First-principles data

TM run on tetragonal ScMnPt2 [P4/mmm, #123], -2.4% biaxial strain in the (001) plane finished: density of states within about 0.2 eV of the Fermi energy = 0.368 states/eV per atom, Fermi velocity averaged over the Fermi surface = 4.813 10⁵ m/s, spin polarization near the Fermi level = -74.39 %, largest on-site spin moment = 3.569 μ_B
r²SCAN run on cubic HfZrOsCo [F-43m, #216] finished: density of states within about 0.2 eV of the Fermi energy = 0.368 states/eV per atom, Fermi velocity averaged over the Fermi surface = 4.714 10⁵ m/s, spin polarization near the Fermi level = 55.00 %, Voigt–Reuss–Hill shear modulus = 86.12 GPa, VRH Young's modulus = 223.2 GPa, elastic stiffness c11 = 298.2 GPa
PBEsol run on hexagonal Pd2Ge [P6_3/mmc, #194] finished: density of states within about 0.2 eV of the Fermi energy = 0.512 states/eV per atom
PBEsol run on hexagonal Mn3Ge [P6_3/mmc, #194], +1.6% uniaxial strain along [1-100] finished: density of states within about 0.2 eV of the Fermi energy = 1.241 states/eV per atom, spin polarization near the Fermi level = 48.29 %, largest on-site spin moment = 1.458 μ_B, E_strain = 1.949 meV per atom, tension-positive uniaxial stress = 3.499 GPa [experiment: Mn3Ge (P63/mmc): ordered moment 2.2 μB (for Mn, give or take 0.1, at 10 K, by polarised neutron diffraction, on a single crystal)]
HSE06 run on hexagonal Fe6CSi2 [P-62m, #189], no spin finished: density of states within about 0.2 eV of the Fermi energy = 0.631 states/eV per atom, relative energy vs. the run started from ferromagnetic order = 1302 meV per Fe atom
r2SCAN+D3(BJ) run on trigonal Hf2ZrSe3Te3 [P3m1, #156] finished: density of states within about 0.2 eV of the Fermi energy = 0.160 states/eV per atom
PBEsol+SOC run on tetragonal NpFe2Si2 [I4/mmm, #139] finished: density of states within about 0.2 eV of the Fermi energy = 1.622 states/eV per atom, largest on-site spin moment = 2.550 μ_B, magnitude of the largest atomic orbital magnetic moment = 2.929 μ_B
BEEF-vdW run on Ag2In3Bi [Fmm2] finished: density of states within about 0.2 eV of the Fermi energy = 0.471 states/eV per atom
r²SCAN run on trigonal Ru2Pt [P-3m1, #164], at 20 GPa finished: density of states within about 0.2 eV of the Fermi energy = 0.894 states/eV per atom, spin polarization near the Fermi level = -11.66 %, largest on-site spin moment = 1.486 μ_B
N12 run on tetragonal Hf3Nb2C3N2 [I4/mmm, #139] finished: density of states within about 0.2 eV of the Fermi energy = 0.325 states/eV per atom
r2SCAN+SOC run on Ta5Nb4 [Fmmm], -1.5% uniaxial strain along [010] finished: density of states within about 0.2 eV of the Fermi energy = 1.298 states/eV per atom
r2SCAN+SOC run on tetragonal Hf2Cu2PbSiAs2 [P-4m2, #115], on the lattice of Hf2Cu2GeSiAs2 finished: density of states within about 0.2 eV of the Fermi energy = 0.135 states/eV per atom
r2SCAN-L run on trigonal HfTa2SiC4 [P3m1, #156], on the lattice of HfTi2SiC4 finished: density of states within about 0.2 eV of the Fermi energy = 0.180 states/eV per atom
PBEsol run on tetragonal Mn5MoSi2 [P-4m2, #115] finished: density of states within about 0.2 eV of the Fermi energy = 1.151 states/eV per atom, largest on-site spin moment = 0.000 μ_B
PBEsol run on monoclinic Si7C [Pm, #6] finished: density of states within about 0.2 eV of the Fermi energy = 0.095 states/eV per atom
r²SCAN run on Zr2CoNiSi2 [C2/m] finished: density of states within about 0.2 eV of the Fermi energy = 0.534 states/eV per atom
PBEsol run on tetragonal TiCo4Al3 [P4/mmm, #123], -1.2% biaxial strain in the (110) plane finished: density of states within about 0.2 eV of the Fermi energy = 0.614 states/eV per atom, E_strain = 4.359 meV per atom, average of the two in-plane principal stresses (tension taken as positive) = -4.704 GPa
HSE06 run on orthorhombic Ca2TaO3 [Immm, #71], at 12 GPa finished: density of states within about 0.2 eV of the Fermi energy = 0.237 states/eV per atom
r²SCAN run on tetragonal TaVPd [P4mm, #99] finished: density of states within about 0.2 eV of the Fermi energy = 0.874 states/eV per atom
vdW-DF2 run on rhombohedral Lu3O [R-3c, #167] finished: density of states within about 0.2 eV of the Fermi energy = 0.913 states/eV per atom
HSE06 run on tetragonal HfIrSi5 [P4/mmm, #123], on the lattice of HfIrGa5 finished: density of states within about 0.2 eV of the Fermi energy = 0.540 states/eV per atom
r²SCAN run on tetragonal USiS [P4/nmm, #129], +1.6% biaxial strain in the (001) plane finished: density of states within about 0.2 eV of the Fermi energy = 0.971 states/eV per atom, spin polarization near the Fermi level = 82.03 %, largest on-site spin moment = 2.228 μ_B
HSE06 run on cubic MgAu2Ga [Fm-3m, #225], +2.4% biaxial strain in the (001) plane finished: density of states within about 0.2 eV of the Fermi energy = 0.218 states/eV per atom
PBEsol run on tetragonal CrFe5Al4 [P4/mmm, #123], +2.25% uniaxial strain along [001], other dimensions held (remark: doubtful) finished: density of states within about 0.2 eV of the Fermi energy = 1.030 states/eV per atom, spin polarization near the Fermi level = -53.95 %, E_strain = 5.189 meV per atom